1. V2ZnSi3 (P4/mmm): r²SCAN average volume per atom 13 A^3/atom
2. Ti2P (Pnnm): r²SCAN average volume per atom 15 A^3/atom [measured: Ti2P (P-62m): volume = 14.75 Å³/atom (diffraction)]
3. β-KrF2 (P42/mnm): r²SCAN net magnetization 0.0 μB/atom
4. V2MoO7 (P21): r2SCAN+U+rVV10 (remark: the magnetic order is undecided) net magnetization 0.2 μB/atom
5. LuB3O6 (Pca21): r²SCAN mass density 6.01 g cm⁻³, energy relative to competing phases 52 meV/atom, cohesive energy (E_coh) 6.86 eV atom⁻¹
6. K5BaNb6O18 (P-3m1), (11-20) surface: r²SCAN E_surf 1.1 J/m²
7. CaZrO (P4/nmm): r²SCAN mass density 4.79 g cm⁻³, energy relative to competing phases 45 meV/atom, cohesive energy (E_coh) 5.64 eV atom⁻¹, DOS(E_F) 0.58 per eV per atom
8. CdBr2 (I41/amd), spin polarisation off: r2SCAN+rVV10 heat of formation -1.0 eV atom⁻¹ [measured: CdBr2 (R-3m): formation enthalpy = -314 kJ/mol, or -1.08 eV/atom (298 K)]